Computed values

Within r2SCAN meta-GGA, Ru₅ZnSi₄ (space group R-3m, No. 166) is found to have a V/N of 12.5 Å³/atom. Within r2SCAN meta-GGA, inverse Heusler Fe₂CoSi is found to have a V/N of 10.8 Å³/atom. Within HSE06 hybrid DFT, AgCuGa₂Se₄ (space group I-42m, No. 121) is found to have a V/N of 23.6 Å³/atom. Within optB86b-vdW, Al₂BiSb (space group I-42d, No. 122) is found to have a V/N of 31.0 Å³/atom. cotunnite-type CaH₂ was studied in r2SCAN+rVV10, where its V/N equals 11.7 Å³/atom. Experimentally, CaH2 (Pnma) has a volume of 12.25 Å³/atom (150 K, diffraction). Within r2SCAN meta-GGA, AlIr₂O₆ (space group P4₂/mnm, No. 136) is found to have a V/N of 10.0 Å³/atom. SrNiH6 (space group R-3m) was studied in r2SCAN meta-GGA, where its V/N equals 9.7 Å³/atom. Within r2SCAN meta-GGA, Ba₃Al₅ (space group P6₃/mmc, No. 194) is found to have a V/N of 29.3 Å³/atom. CaGe(BO3)2 (space group R-3) was studied in r2SCAN meta-GGA, where its V/N equals 10.0 Å³/atom. Within r2SCAN+rVV10, NaAl(SO₄)₂ (space group C2/m, No. 12) is found to have a V/N of 11.3 Å³/atom. Within HSE06 hybrid DFT, Rb₂CeO₃ (space group C2/m, No. 12) is found to have a V/N of 19.1 Å³/atom. NbNiSi (space group Pnma) was studied in r2SCAN meta-GGA, where its V/N equals 13.4 Å³/atom. Within r2SCAN+D4, C₆H₈N₁₀ (space group P2₁/c, No. 14) is found to have a V/N of 9.6 Å³/atom. In experiments on C6H8N10 (P21/c), the volume is 9.92 Å³/atom (100 K, diffraction). Within r2SCAN meta-GGA, Sc₃MnNi₈ (space group R3m, No. 160) is found to have a V/N of 13.1 Å³/atom. Within r2SCAN meta-GGA, FeV₂S₄ (space group C2/m, No. 12) is found to have a V/N of 16.6 Å³/atom. Within r2SCAN meta-GGA, ordered Sn₀.₅Ge₀.₅O₂ (space group P2/c, No. 13) is found to have a V/N of 10.4 Å³/atom. Within HSEsol, RbNaPbO₃ (space group C2/c, No. 15) is found to have a V/N of 16.8 Å³/atom. Within r2SCAN meta-GGA, Heusler Ni₂FeSi (space group Fm-3m, No. 225) is found to have a V/N of 11.0 Å³/atom. D022 VPt3 (space group I4/mmm) was studied in r2SCAN meta-GGA, where its V/N equals 14.7 Å³/atom. Measurements on VPt3 (I4/mmm) find a volume of 14.58 Å³/atom (diffraction). Ti2Sn3 (space group Cmce) was studied in r2SCAN meta-GGA, where its V/N equals 21.0 Å³/atom. Within r2SCAN meta-GGA, Mn3FeGe4 (space group R3) is found to have a V/N of 13.6 Å³/atom. Within r2SCAN+rVV10, h-BN (space group P6₃/mmc, No. 194) is found to have a V/N of 8.8 Å³/atom. Experiment gives BN (P63/mmc) a volume of 9.04 Å³/atom (diffraction). Within r2SCAN meta-GGA, Ti₃SiN (space group Cmcm, No. 63) is found to have a V/N of 13.0 Å³/atom. Within r2SCAN+U, In₃CrF₆ (space group R-3, No. 148) is found to have a V/N of 16.5 Å³/atom.